Simulation summary

DFT (PBEsol) gives Sc2InAlN4 [R3m] (R3m order with 30% unlike pairs) a ΔH_f of -1.27 eV per atom.

DFT (PBE) predicts that cubic FLi [F-43m] has a ΔH_f of -2.95 eV per atom. When FLi (Fm-3m) is measured, the formation enthalpy is -3.197 eV/atom (298 K, NIST-JANAF thermochemical tables).